{"formula": "Sc(NH3)(NH2)F2", "sg": "P21/c", "xc": "r2SCAN+rVV10", "volume [Å³ per atom]": 9}
{"formula": "GdMgFe2O6", "sg": "P1", "xc": "r2SCAN+U", "volume [Å³ per atom]": 11}
{"formula": "CaRhGe3", "sg": "I4mm", "xc": "r2SCAN", "volume [Å³ per atom]": 19}
{"formula": "Ag5TeO6", "sg": "C2/m", "xc": "r2SCAN", "volume [Å³ per atom]": 14}
{"formula": "Sr2CePaO6", "sg": "P21/c", "xc": "r2SCAN", "volume [Å³ per atom]": 16}
{"formula": "LaY3Ni2", "sg": "C2/m", "xc": "r2SCAN", "volume [Å³ per atom]": 26}
{"formula": "LaRh2GeSb", "sg": "P4/nmm", "xc": "r2SCAN", "volume [Å³ per atom]": 20}
{"formula": "ZrTi2PtN", "sg": "P4/mmm", "xc": "r2SCAN", "volume [Å³ per atom]": 15}
{"formula": "PdUSe6", "sg": "P-1", "xc": "r2SCAN+rVV10", "volume [Å³ per atom]": 25}
{"formula": "Cs3(B12H12)At", "sg": "R-3m", "xc": "r2SCAN", "volume [Å³ per atom]": 15}
{"formula": "Zr4ZnGa3", "sg": "Pmm2", "xc": "r2SCAN", "volume [Å³ per atom]": 19}
{"formula": "La2Ir3CuSb4", "sg": "P-4m2", "xc": "r2SCAN", "volume [Å³ per atom]": 22}
{"formula": "Al5As3S3", "sg": "Pmm2", "xc": "r2SCAN", "volume [Å³ per atom]": 23}
{"formula": "Sr2Cr2O7", "sg": "C2/m", "xc": "r2SCAN+U", "volume [Å³ per atom]": 16}
{"formula": "V12Co3Ni", "sg": "Pmmm", "xc": "r2SCAN", "volume [Å³ per atom]": 12}
{"formula": "Tl2H2Te", "sg": "R-3m", "xc": "r2SCAN+rVV10", "volume [Å³ per atom]": 24}
{"formula": "Rh5IrPd2", "sg": "I4/mmm", "xc": "r2SCAN", "volume [Å³ per atom]": 14}
{"formula": "C6H6N6O3", "sg": "P21/m", "xc": "r2SCAN+rVV10", "volume [Å³ per atom]": 10, "measured": "volume 10.78 Å³/atom (293 K, diffraction)"}
{"formula": "Ca6Cu2Ag", "sg": "Immm", "xc": "r2SCAN", "volume [Å³ per atom]": 30}
{"formula": "NaAg2PtBr8", "sg": "P2/m", "xc": "r2SCAN+rVV10", "volume [Å³ per atom]": 27}
{"formula": "Li2NiMn2O6", "sg": "Cmce", "xc": "r2SCAN+U", "volume [Å³ per atom]": 10, "measured": "volume 9.74 Å³/atom (diffraction)"}
{"formula": "γ-brass Pt2Zn11", "xc": "r2SCAN", "volume [Å³ per atom]": 14}
{"formula": "Zr2IrPtCu2Al2", "sg": "P-4m2", "xc": "r2SCAN", "volume [Å³ per atom]": 16}
{"formula": "La4Ni3In16", "sg": "P4/mmm", "xc": "r2SCAN", "volume [Å³ per atom]": 24}